First-principles data

According to PBEsol, rhombohedral BaPbS2 in No. 166 (-3% [11-20] uniaxial strain, lateral dimensions fixed) has a theoretical smallest direct gap of 1.685 eV.
According to HSE06@PBE, tetragonal YAl7N8 in No. 123 has a theoretical smallest direct gap of 1.683 eV.
According to r²SCAN, trigonal ordered CuAl0.5Ga0.5Se2 in No. 164 has a theoretical smallest direct gap of 0.882 eV.
At the LDA level, trigonal ordered WSe1.75Te0.25 in No. 156 shows a theoretical smallest direct gap of 1.218 eV.
According to PBE0, rhombohedral ordered Sn0.5Ge0.25Si0.25 in No. 160 ((0001) plane strained biaxially by +3.6%, remaining dimensions unchanged) has a theoretical smallest direct gap of 0.744 eV.
At the HSE06@PBE level, orthorhombic MgZr2O5 in No. 63 (-0.75% (001) biaxial strain) shows a theoretical smallest direct gap of 6.563 eV.
At the PBEsol+D3(BJ) level, MgZnO2 in P-6m2 shows a theoretical smallest direct gap of 1.995 eV. Experimentally, MgZnO2 (alloy, P63mc) has a band gap of 4.5 eV (film).
At the r²SCAN0 level, orthorhombic TiSi2O6 in No. 21 ((001) plane strained biaxially by -3%, remaining dimensions unchanged) shows a theoretical smallest direct gap of 7.307 eV.
According to LAK, orthorhombic ordered TiSi0.5Ge0.5O4 in No. 44 has a theoretical smallest direct gap of 2.080 eV.
At the HSE06@PBE level, orthorhombic ordered Ge0.25Si0.75O2 in No. 71 (+1.5% (001) biaxial strain) shows a theoretical smallest direct gap of 5.528 eV.
At the PBEsol level, CdZn3S3Se in P3m1 (+3% biaxial strain in the (0001) plane) shows a theoretical smallest direct gap of 1.282 eV.
According to HSE06@PBE, BaSnZr2O6 in Pmm2 (-2.4% biaxial strain in the (010) plane) has a theoretical smallest direct gap of 4.099 eV.
At the GLLB-SC level, tetragonal CuAlGeSe4 in No. 82 shows a theoretical smallest direct gap of 1.938 eV.
At the PBEsol level, spinel CdIn2O4 in Fd-3m (-0.75% biaxial strain in the (001) plane) shows a theoretical smallest direct gap of 1.047 eV.
At the HSEsol level, a two-dimensional crystal of ordered BiBrCl0.5I1.5 shows a theoretical smallest direct gap of 3.521 eV.
At the GW (G0W0@PBEsol) level, wurtzite GaP in P63mc (-1.5% biaxial strain in the (0001) plane) shows a theoretical smallest direct gap of 2.275 eV. Measurements on GaP (P63mc) find a band gap of 2.19 eV (nanostructure, film, 10 K, photoluminescence excitation).
At the B3LYP level, pyrochlore Bi2Sn2O7 in No. 227 shows a theoretical smallest direct gap of 4.655 eV.
At the r²SCAN+rVV10 level, monoclinic ordered Sc0.5In0.5N in No. 8 shows a theoretical smallest direct gap of 1.784 eV.
According to LAK, Ba2BiVO6 in I4/m has a theoretical smallest direct gap of 1.229 eV.
At the AM05 level, NbPO5 in P4/nmm shows a theoretical smallest direct gap of 3.498 eV.
At the GW (G0W0@PBE) level, orthorhombic ordered Ba0.5Sr0.5Hf0.5Ti0.5O3 in No. 25 shows a theoretical smallest direct gap of 4.389 eV.
At the PBEsol level, Rb4ZrSe4 in P-43m (+2% biaxial strain in the (110) plane, other dimensions held) shows a theoretical smallest direct gap of 2.508 eV.
According to PBE0@PBE, a two-dimensional crystal of ordered In0.5Ga0.5Se (fixed InGaS2 cell) has a theoretical smallest direct gap of 3.353 eV.
According to HSE06@PBE, orthorhombic ordered CsAuBr2.5Cl0.5 in No. 42 has a theoretical smallest direct gap of 1.334 eV.
At the HSE06 level, tetragonal ordered BaHf0.5Ti0.5O3 in No. 123 (at 8 gigapascals) shows a theoretical smallest direct gap of 3.983 eV.
At the PBE level, orthorhombic ordered Ba0.5Sr0.5Zr0.5Ti0.5O3 in No. 25 shows a theoretical smallest direct gap of 2.855 eV.
At the HSE06 level, Ge9Si in I-4m2 (+1.12% shear strain between [001] and [110]) shows a theoretical smallest direct gap of 0.911 eV.
According to GW (G0W0@PBE), trigonal ordered In0.5Al0.5N in No. 156 (uniaxial [0001] strain of -1.5%) has a theoretical smallest direct gap of 1.552 eV. When In0.5Al0.5N (alloy, wurtzite, P63mc) is measured, the optical gap is 2.56 eV (film, sputtered on sapphire, degenerate n-type 10^20-10^21 cm-3, Burstein-Moss shifted).
According to r²SCAN, rhombohedral LuNaO2 in No. 166 (at 1.5 gigapascals) has a theoretical smallest direct gap of 1.809 eV.
According to PBEsol, orthorhombic CSiO4 in No. 44 has a theoretical smallest direct gap of 5.361 eV.
According to PBE0@PBE, tetragonal Rb3NbO8 in No. 121 has a theoretical smallest direct gap of 6.046 eV.
At the PBEsol0 level, tetragonal ordered KTa0.5Nb0.5O3 in No. 123 ([001]–[100] shear strain: +5.4%) shows a theoretical smallest direct gap of 3.954 eV.